DFT results

When RhPr6Br10 [P-1, #2] is calculated with r2SCAN+rVV10, the V/N is 34.2 Å^3/atom.
When FeVSb [P-3m1, #164] is calculated with r²SCAN, the V/N is 16.2 Å^3/atom.
When Zn2AgCa4 [I4/mmm, #139] is calculated with r²SCAN, the V/N is 28.3 Å^3/atom.
When Ca5Ge2Sb [I4/mcm, #140] is calculated with r²SCAN, the V/N is 28.1 Å^3/atom.
We ran r²SCAN on Cu2GaRuO4 [P-3m1] and found that its V/N is 11.2 Å^3/atom.
We ran r²SCAN on Pu2N2Se [P63/mmc, #194] and found that its V/N is 17.9 Å^3/atom.
When Np2Tl3LiS6 [C2/m, #12] is calculated with r2SCAN+rVV10, the V/N is 25.4 Å^3/atom.
When RbTeF6 [R-3m] is calculated with r²SCAN, the V/N is 17.3 Å^3/atom.
We ran r²SCAN on BiLiRbF6 [P-31c, #163] and found that its V/N is 18.1 Å^3/atom.
When Np2Ba3O4N3 [P-1, #2] is calculated with r²SCAN, the V/N is 17.5 Å^3/atom.
We ran r²SCAN on AgLa3C [C2/m, #12] and found that its V/N is 27.7 Å^3/atom.
When pyrochlore Re2Cd2O7 is calculated with vdW-DF3-opt2, the V/N is 12.3 Å^3/atom. As measured, it has a volume of 12.13 Å³/atom (diffraction).
We ran r²SCAN on LaBa3O4 [Pmn21, #31] and found that its V/N is 24.2 Å^3/atom.
We ran r²SCAN on Cu2CeLaO2Te2 [Pm, #6] and found that its V/N is 20.2 Å^3/atom.
We ran r²SCAN on Sn2Ba6P [P21/c, #14] and found that its V/N is 47.2 Å^3/atom.
We ran revTPSS on rock-salt LaSb [Fm-3m] and found that its V/N is 34.4 Å^3/atom. Measurements on it find a volume of 33.93 Å³/atom (diffraction).
We ran r²SCAN on Y4C2Sb [Cmcm, #63] and found that its V/N is 21.7 Å^3/atom.
When PdRh2Ba6 [P-31m, #162] is calculated with r²SCAN, the V/N is 41.9 Å^3/atom.
When PtNiLa4 [P21/m, #11] is calculated with r²SCAN, the V/N is 29.4 Å^3/atom.
When Ca5P3 [Pnma, #62] is calculated with r2SCAN+rVV10, the V/N is 24.6 Å^3/atom.
When Nb2Sc5C5 [C2/m, #12] is calculated with r²SCAN, the V/N is 13.6 Å^3/atom.
We ran r2SCAN+U on Co3Cr3Te2O16 [Cm] and found that its V/N is 10.7 Å^3/atom.
We ran r2SCAN+rVV10 on La6PtCl11 [C2/m] and found that its V/N is 27.8 Å^3/atom.
We ran r²SCAN on PuCu2LaO2Se2 [P4mm, #99] and found that its V/N is 17.6 Å^3/atom.
We ran r2SCAN+D4 on hcp Er and found that its V/N is 30.9 Å^3/atom. In the lab, it shows a volume of 30.50 Å³/atom (43 K, diffraction).
When Ba5Ga2N4 [Cmce] is calculated with r2SCAN+rVV10, the V/N is 24.7 Å^3/atom.
We ran r²SCAN on Al3Na4Si3O12 [P-43n, #218] and found that its V/N is 15.8 Å^3/atom.
We ran r²SCAN on Rb3BiF7 [Cm] and found that its V/N is 20.5 Å^3/atom.
We ran r²SCAN on BiNa2K3F9 [P-3m1, #164] and found that its V/N is 17.0 Å^3/atom.
We ran r2SCAN+rVV10 on C31H24N9O [P1, #1] and found that its V/N is 10.2 Å^3/atom.
We ran rVV10 on B2 CoTi and found that its V/N is 13.4 Å^3/atom.
We ran r2SCAN+U on FeCoMgO4 [P4122, #91] and found that its V/N is 9.9 Å^3/atom.